Computed values

In4SCl3 (space group Pm-3m); r2SCAN+rVV10; calculated E_g 0.00 eV
zinc blende ZnS (space group F-43m); an optimally tuned hybrid with spin-orbit coupling; calculated E_g 3.86 eV [experiment: band gap = 3.66 eV (β)]
GeIr2Te3 (space group P21); HSE06; calculated E_g 0.35 eV
sodium silver selenide NaAgSe₂ (space group C2/m); r2SCAN+rVV10; calculated E_g 0.00 eV
RhTa13O34 (space group P-1); HSE06; calculated E_g 3.44 eV
SiClF3 (space group R3m); HSE06; calculated E_g 8.05 eV
rubidium molybdenum nitride Rb₃Mo₂N₅ (space group R-3c); HSE06; calculated E_g 2.00 eV
kawazulite (Bi₂Te₂Se); rev-vdW-DF2; calculated E_g 0.13 eV [experiment: band gap = 0.3 eV (kawazulite, rhombohedral tetradymite-type, single crystal, 295 K, infrared reflectance with Kramers-Kronig analysis)]